DFT results

ZrTe2 (space group R-3m) was studied in HSE06+D3(BJ), where its V/N equals 29 Å^3/atom.
Within PET-OMAD-S (machine-learned potential), the cadmium zinc aluminum oxide CdZnAl₄O₈ (space group F4̄3m) is found to have a compression modulus of 191 GPa.
Within PET-OMat-S (machine-learned potential), VMo2 (space group I4/mmm) is found to have a frequency of the lowest Γ-point optical mode (negative values denote imaginary frequencies) of 197.9 1/cm.
L10 CoPt (uniaxial strain ε = +1.2% along [110]) was studied in r²SCAN, where its density of states within about 0.2 eV of the Fermi energy equals 0.769 states/eV per atom, its average electron speed at the Fermi level equals 4.530 10⁵ m/s, its electron spin polarization in an energy window around EF equals -62.29 %, its highest spin moment of any atom equals 2.170 Bohr magnetons, its E(ε) − E(0) equals 0.876 meV/atom and its uniaxial normal stress (compression negative) equals 1.529 GPa. Experimentally, CoPt (P4/mmm) has an ordered moment of 1.7 μB (for Co, on a powder).
BeCdSSe (space group Pmm2) was studied in LDA, where its effective mass of electrons equals 0.18 mₑ.
the palladium nickel germanide PdNi₂Ge₄ (space group R3̄m) ((0001) biaxial strain, ε = +1.5%) was studied in PET-OMat-S (machine-learned potential), where its E(ε) − E(0) equals 4.698 meV/atom and its mean in-plane normal stress in the tension-positive convention equals 3.093 GPa.
the magnesium tantalum oxide Mg₂Ta₂O₇ (space group Fd3̄m) was studied in LDA, where its effective mass of electrons equals 0.45 mₑ.
Within BEEF-vdW, pyrite-type O₂Pb is found to have a calculated E_gap of 0.0 eV. As measured, O2Pb (β, P42/mnm) has an optical gap of 1.7 eV.
Sc2PdAg (space group Fm-3m) was studied in MACE-MPA-0 (machine-learned potential), where its polycrystalline longitudinal elastic wave velocity vl equals 4.281 km/s, its transverse sound velocity vt of the polycrystalline aggregate equals 2.105 km/s and its θD from the mean sound velocity equals 262.5 K.
Within r²SCAN, χ-Co₃W (uniaxial strain ε = -1% along [0001]) is found to have a frequency of the lowest Γ-point optical mode (negative values denote imaginary frequencies) of 95.49 1/cm.
TiZr2S2Se4 (space group C2/m) (+0.75% biaxial strain in the (010) plane) was studied in rVV10, where its E(ε) − E(0) equals 0.701 meV/atom and its mean in-plane normal stress in the tension-positive convention equals 0.625 GPa.
Ta (space group Im-3m) (+1% uniaxial strain along [001]) was studied in GGA-PBEsol, where its density of states within about 0.2 eV of the Fermi energy equals 1.334 states/eV per atom, its average electron speed at the Fermi level equals 6.028 10⁵ m/s, its isotropically averaged Drude plasma energy equals 9.065 eV, its unscreened plasma energy in the basal plane equals 9.117 eV, its free-carrier plasma energy in the c direction equals 8.959 eV and its orientationally averaged ρλ figure of merit equals 4.144 10⁻¹⁶ Ω m². In the lab, unstrained Ta (Im-3m) shows a plasma energy of 6.2 eV.
Within WC, Au₃NbS₃Te (space group R3m) (remark: doubtful: it includes the strain energy of another functional's geometry) is found to have an E_f of -0.3 eV atom⁻¹.
Within r2SCAN+SOC, the La-Rh-Zn-In compound LaRh₂ZnIn₂ (space group Cccm) (remark: doubtful) is found to have a density of states within about 0.4 eV of the Fermi energy of 0.620 states/eV per atom.
Within r²SCAN, Ag₂Ga₂SeTe₃ (space group C2) is found to have an E_f of -0.4 eV atom⁻¹.
orthorhombic InS was studied in r2SCAN+D3(BJ) (remark: without LO-TO splitting), where its highest Γ-point phonon frequency equals 338 1/cm. Measurements on InS (Pnnm) find a highest zone-centre phonon of 317.6 cm⁻¹ (single crystal, 300 K, Raman scattering).